Computed values

| crystal | symmetry | system | theory | remark | result | observed |
|---|---|---|---|---|---|---|
| HfScN₂ | P4/nmm, #129 | 2/2 superlattice | SevenNet-l3i5 (machine-learned potential) | - | incompressibility 231 GPa | - |
| BaSrMnWO₆ | F4̄3m, #216 | 1/1 superlattice | DFT (PBEsol) | - | highest spin moment of any atom 4.224 μB | - |
| SnSSe | - | two-dimensional crystal, bilayer, 180° twist, Se on top of Sn | PBE+D3(BJ) | - | a-axis lattice constant 3.742 Å; mean nearest-neighbor separation 2.639 Å; thickness t measured between outermost atomic centres 9.066 Å; centre-to-centre interlayer spacing 5.988 Å | - |
| CuAgIn₅Sn | P4mm, #99 | 1/1 superlattice | r2SCAN meta-GGA | - | theoretical density 7.888 g cm⁻³; mean nearest-neighbor separation 2.992 Å; a-axis lattice constant 3.189 Å; cell length c 17.89 Å; avg. distance from Cu to its 12 NNs 2.946 Å; avg. distance from Ag to its 12 NNs 3.089 Å | - |
| LaYCF | R3m | 1 + 1 superlattice | DFT (PBEsol) | - | formation energy -1.55 eV per atom | - |
| InGaSeTe | - | two-dimensional crystal | PBE0@PBE | doubtful | electron affinity χ 3.89 eV | - |
| hexagonal Na₃Bi | P6₃/mmc, #194 | - | r2SCAN+D3(BJ) | doubtful: it includes the strain energy of another functional's geometry | formation energy -0.52 eV per atom | formation enthalpy -190.5 kJ/mol, or -0.4936 eV/atom |
| anatase (TiO₂) | - | - | DFT (PBEsol) | - | cell volume per atom 11.3 Å3/atom | volume 11.17 Å³/atom (diffraction) |
| Li₄TeSeO₆ | P1, #1 | 1/1 superlattice | DFT-LDA | - | theoretical density 4.047 g cm⁻³; mean nearest-neighbor separation 1.843 Å; a-axis lattice constant 5.207 Å; cell parameter along the b axis 5.337 Å; cell length c 6.064 Å; avg. distance from Te to its 3 NNs 1.894 Å | - |
| WSSe | - | two-dimensional crystal | r2SCAN meta-GGA | doubtful: it includes the strain energy of another functional's geometry | formation energy -0.73 eV per atom | - |
| hexagonal InGaO3 | P63/mmc | - | GW (G0W0@PBE) | - | calculated band-gap energy 3.19 eV | InGaO3 (β-Ga2O3 type, C2/m): band gap 3.3 eV (approximate) |
| As2FeGaO6 | R3m | - | MACE-MPA-0 (machine-learned potential) | not the ground state | cell volume per atom 13.6 Å3/atom | - |
| NbS₂ | - | two-dimensional crystal, 2L, θ = 180°, S-over-hollow registry | DFT-LDA | - | vacuum work function 6.34 eV | - |
| HfZrTiSnO₈ | P2, #3 | 1/1 superlattice | HSEsol | - | calculated band-gap energy 4.89 eV | - |
| Fe₂MnCoPd₂Ni₂ | Pmmm, #47 | 1/1 superlattice | DFT-LDA | - | N(E) within ~0.4 eV of EF 1.115 states/eV per atom; spin polarization around the Fermi energy -13.57 %; highest spin moment of any atom 2.712 μB | - |
| WMoSe₂S₂ | P6̄m2, #187 | 2/2 superlattice | DFT-LDA | doubtful: it includes the strain energy of another functional's geometry | formation energy -0.83 eV per atom | - |